First-principles data

1. TiPtNi2 in P4/mmm: SOGGA elastic constant C13 176.0 GPa, elastic constant C33 353.1 GPa, elastic constant C44 158.3 GPa, Drude plasma energy (mean over directions) 2.619 eV, Drude plasma energy (in the basal plane) 2.732 eV, Drude plasma energy (along c) 2.380 eV
2. Y2MoNbSi2 in P-4m2: OFR2 net moment 0.00 μB/atom
3. CaGeF6 in Fm-3m: r2SCAN energy of formation -3.29 eV/atom
4. Tl2CuSbS4 in I-42m: PET-OMAD-S (machine-learned potential) lowest optical phonon at the zone centre (negative if imaginary) 10.79 cm⁻¹
5. Pb2Sn2SeSTe2 in Pm: PET-MAD-S 1.6 (machine-learned potential) energy of formation -0.47 eV/atom
6. Ba4Cu2Sb3P in Cm: PET-MAD-S 1.6 (machine-learned potential) (remark: without LO-TO splitting) top optical phonon 254 cm-1
7. strontium disilicide (SrSi2) in P4/nmm: PBEsol volume 23.0 Å³/atom; vs experiment: SrSi2 (P4132): volume 23.26 Å³/atom (diffraction)
8. Ta2MoSi2 in P4/mbm: PET-OMAD-S (machine-learned potential) bulk modulus 213 GPa
9. NiCu3 in I4/mmm: MS-B86bl volume 11.1 Å³/atom
10. Ta2RuRh in Fm-3m: PBEsol volume 15.6 Å³/atom
11. AgPSnS4 in Imma: r2SCAN (remark: doubtful: the gap is so narrow that the bands may be inverted) mean electron mass 0.35 m_e
12. TeO2 in Fdd2: SOGGA lowest optical phonon at the zone centre (negative if imaginary) 140.1 cm⁻¹
13. CaTi2O4 in Cmcm: HISS (remark: doubtful) calculated band gap 1.26 eV
14. Pb4Ir2Pt2C3N in Fmmm: HSE06 lowest optical phonon at the zone centre (negative if imaginary) -37.74 cm⁻¹
15. SrCu2SiSSe3 in P1: PBEsol lowest optical phonon at the zone centre (negative if imaginary) 30.15 cm⁻¹
16. Mg5ZnTe6 in P-31m, +2% uniaxial strain along [0001]: r2SCAN energy relative to the unstrained cell 2.828 meV/atom, uniaxial stress, positive in tension 1.748 GPa